First-principles data

* chalcopyrite CuAlSe2: HSE06 lattice constant a 5.637 Å, lattice constant c 11.05 Å, density 4.703 g/cm³, mean distance to the nearest neighbour 2.413 Å, shortest distance from Se to its first shell of neighbours 2.402 Å, longest distance from Se to its first shell of neighbours 2.447 Å [observed: a = 5.61 Å (298 K), density 4.7 g/cm³ (chalcopyrite)]
* SiF4 in I-43m, cubic, at 6 GPa: PBEsol+D3(BJ) (remark: without LO-TO splitting) highest zone-center phonon frequency 966 cm⁻¹
* AgTl4AlSe8 in P-42m, on the lattice of AgIn4AlSe8: r2SCAN mean distance to the nearest neighbour 2.546 Å, mean distance from the Tl site to its 4 nearest neighbours 2.675 Å
* CsBiSTe in R3m: HSE06 calculated band gap 1.95 eV
* CaCdZn2Te4 in P-4m2: rev-vdW-DF2 calculated smallest direct gap 0.998 eV
* ZnGa2SiAs3P in Cm, monoclinic: HISS calculated band gap 2.19 eV
* GaAlB2N4 in R3m, rhombohedral, +1% biaxial strain in the (0001) plane, other dimensions held: HSE06 calculated band gap 4.08 eV
* Hf2ZnN in R-3m, +1.2% biaxial strain in the (0001) plane: r2SCAN lattice constant a 3.253 Å, lattice constant c 20.42 Å, density 11.62 g/cm³, mean distance to the nearest neighbour 2.403 Å, shortest distance from N to its first shell of neighbours 2.248 Å, longest distance from N to its first shell of neighbours 2.248 Å
* In2GaPAs2 in I-4m2, tetragonal: PET-MAD-S 1.6 (machine-learned potential) lowest optical phonon at the zone centre (negative if imaginary) 62.58 cm⁻¹, mean lattice thermal conductivity at 300 K 22.39 W/(m K), lattice thermal conductivity across the c axis at 300 K 24.27 W/(m K), lattice thermal conductivity along the c axis at 300 K 18.63 W/(m K), mean lattice thermal conductivity at 300 K with a single isotope of each element 22.50 W/(m K)
* Sr3ZnIn2 in P4/mmm: PBEsol lowest optical phonon at the zone centre (negative if imaginary) 57.54 cm⁻¹
* Cs2MgH4 in I4/mmm, +2.4% biaxial strain in the (100) plane: r2SCAN calculated band gap 3.41 eV
* MgCrTeO6 in P312, trigonal: SevenNet-l3i5 (machine-learned potential) volume 11.4 Å³ per atom
* InGa3N3As in Cm, monoclinic, +3% biaxial strain in the (010) plane: PET-OMat-S (machine-learned potential) energy relative to the unstrained cell 16.21 meV/atom, mean in-plane stress, positive in tension 5.591 GPa
* YSc2InN4 in I-4m2, tetragonal: MACE-MPA-0 (machine-learned potential) formation energy -1.31 eV per atom
* ZnTiF6 in Fm-3m, cubic: PBEsol formation energy -3.02 eV per atom
* Pt2NiCuAl2 in R3m, rhombohedral: PET-OMat-S (machine-learned potential) lowest optical phonon at the zone centre (negative if imaginary) 60.46 cm⁻¹
* K2Li2TiSe4 in C222, +2.25% shear strain between [100] and [001]: r2SCAN+D3(BJ)-ATM (remark: without LO-TO splitting) highest zone-center phonon frequency 464 cm⁻¹
* Sr2PdPtCd6 in Amm2, orthorhombic: PET-OMAD-S (machine-learned potential) shear modulus (Hill average) 16.33 GPa, Young's modulus (Hill average) 44.58 GPa, Poisson's ratio (Hill average) 0.365, longitudinal speed of sound in a polycrystal 3.097 km/s, transverse speed of sound in a polycrystal 1.429 km/s, elastic Debye temperature 166.4 K
* Ba3Sc2Cu2O5Te2 in I4/mmm, tetragonal: PBEsol mean electron effective mass 0.34 electron masses
* NaCdP in P-6m2: HSE06 calculated smallest direct gap 0.807 eV
* BaIn2O4 in I41/amd, tetragonal: HISS+SOC mean electron effective mass 0.33 electron masses
* Ba3MgO in Pm-3m, cubic, -2% biaxial strain in the (001) plane: SOGGA (remark: without LO-TO splitting) highest zone-center phonon frequency 149 cm⁻¹
* NaAlSe2 in I4/mcm, tetragonal: optB88-vdW volume 23.4 Å³ per atom [observed: NaAlSe2 (C2/c): volume 24.88 Å³/atom (diffraction)]
* SrAlGaS2Se2 in Ama2: PBEsol static dielectric constant 9.7
* Cd2Si2PSb3 in C2, monoclinic: HISS+SOC calculated band gap 1.30 eV
* RhSi2 in Fm-3m, cubic: HSE06 density of states within about 0.4 eV of the Fermi level 0.231 states/eV per atom
* Sc2Co2RuIr in C2/m, monoclinic: PBEsol density of states within about 0.4 eV of the Fermi level 1.085 states/eV per atom, spin polarisation near the Fermi level -11.85 %, shear modulus (Hill average) 70.79 GPa, Young's modulus (Hill average) 189.5 GPa, highest zone-centre vibration of the computed cell 312.0 cm⁻¹, largest spin moment on one atom 0.351 μB
* HfNbSe4 in P2/m: rev-vdW-DF2 density of states within about 0.4 eV of the Fermi level 0.472 states/eV per atom
* YRuSi in P4/nmm, tetragonal, on the lattice of YNiSi: LDA density of states within about 0.2 eV of the Fermi level 0.751 states/eV per atom
* Sr2Au in Pnnm, orthorhombic, +1.2% biaxial strain in the (010) plane: HSE06 density of states within about 0.2 eV of the Fermi level 0.553 states/eV per atom, energy relative to the unstrained cell 0.928 meV/atom, mean in-plane stress, positive in tension 0.329 GPa
* PH4Br in P4/nmm, tetragonal: HSE06+BSE refractive index at 589 nm with excitons 2.203
* 1T-SnSSe, +1% uniaxial strain along [11-20]: rev-vdW-DF2 energy relative to the unstrained cell 0.722 meV/atom, uniaxial stress, positive in tension 0.928 GPa